In the lab, unstrained AlSb (F-43m) shows a smallest direct gap of 2.3 eV (300 K). According to DFT (PBE), cubic AlSb (uniaxially strained by +1.6% along [110], zero transverse strain) has a calculated smallest direct gap of 1.134 eV.

According to r2SCAN+D3(BJ), an atomically thin sheet of In2SeS has a calculated smallest direct gap of 2.222 eV.

According to DFT-LDA, K2BrI (space group No. 123) (+6.75% [100]/[001] shear strain) has a calculated smallest direct gap of 3.478 eV.

According to rSCAN, a sheet of Ge2SSe has a calculated smallest direct gap of 1.245 eV.

In experiments on AlN (F-43m), the smallest direct gap is 5.93 eV (film, spectroscopic ellipsometry). According to GW (G0W0 from PBE), layered hexagonal AlN (space group P63/mmc) (started as P63/mmc) has a calculated smallest direct gap of 4.771 eV.

At the GW (G0W0 from PBE) level, HfGeO4 (space group Cmmm) shows a calculated smallest direct gap of 2.985 eV.

According to DFT (PBE), Sn2GeSiO8 (space group No. 10) (biaxially strained by +2.25% in the (001) plane) has a calculated smallest direct gap of 0.933 eV.

In experiments on unstrained TiO2 (anatase, I41/amd), the smallest direct gap is 3.5 eV. According to r2SCAN meta-GGA, baddeleyite-type TiO2 (space group P21/c) (-1.5% biaxial strain in the (010) plane, other dimensions held) has a calculated smallest direct gap of 2.642 eV.